Within r2SCAN+U, inverse spinel cobalt gallate (Imma) is found to have an enthalpy of formation of -1.93 eV atom⁻¹.

monoclinic In2Ag2GeSe6 (Cc) was studied in RPBE, where its enthalpy of formation equals -0.35 eV atom⁻¹.

Within r2SCANh, Ag2Mo2O7 (P-1) is found to have an enthalpy of formation of -1.57 eV atom⁻¹.

MnP-type platinum monogermanide was studied in revPBE, where its enthalpy of formation equals -0.46 eV atom⁻¹. Measurements on PtGe (Pnma) find a formation enthalpy of -91 kJ/mol (by direct synthesis calorimetry).

defect chalcopyrite CdGa2S4 (I-4) was studied in HSEsol, where its enthalpy of formation equals -0.82 eV atom⁻¹.

AuCl3 (P21/c) was studied in revPBE+D3, where its enthalpy of formation equals -0.31 eV atom⁻¹. Measurements on it find a formation enthalpy of -115.06 kJ/mol, or -0.29813 eV/atom (298 K).

Within HSE06+D3, monoclinic Zn2MoO7Se (P2_1) (remark: D3 may have made this false) is found to have an enthalpy of formation of -1.50 eV atom⁻¹.

Within HSE06, cubic zinc telluride (F-43m) is found to have an enthalpy of formation of -0.62 eV atom⁻¹. In the lab, it shows a formation enthalpy of -28.1 kcal/mol (298 K).

Within r2SCAN, orthorhombic Ba3P3O10Cl (Pca2_1) is found to have an enthalpy of formation of -2.95 eV atom⁻¹.

Within optB86b-vdW, tetragonal palladium(II) selenide (P4_2/mbc) is found to have an enthalpy of formation of -0.30 eV atom⁻¹.

Within HSEsol, Ca2Fe2O5 (Pnma) is found to have an enthalpy of formation of -2.43 eV atom⁻¹. Measurements on it find a formation enthalpy of -2130.1 kJ/mol (298 K).

tetragonal platinum manganese (P4/mmm) was studied in vdW-DF2, where its enthalpy of formation equals -0.47 eV atom⁻¹.

Within AM05, Heusler Pd2TiSn (Fm-3m) is found to have an enthalpy of formation of -0.64 eV atom⁻¹.

Within PBEsol, cesium silver indium chloride double perovskite (Fm-3m) is found to have an enthalpy of formation of -1.45 eV atom⁻¹.

Within r2SCAN+D3, orthorhombic arsenic pentoxide (P2_12_12_1) is found to have an enthalpy of formation of -1.24 eV atom⁻¹. Measurements on it find a formation enthalpy of -221.1 kcal/mol (298 K).

CsCl-type RuSc was studied in LAK, where its enthalpy of formation equals -0.60 eV atom⁻¹. In experiments on RuSc (Pm-3m), the formation enthalpy is -89 kJ/mol (powder, direct synthesis calorimetry).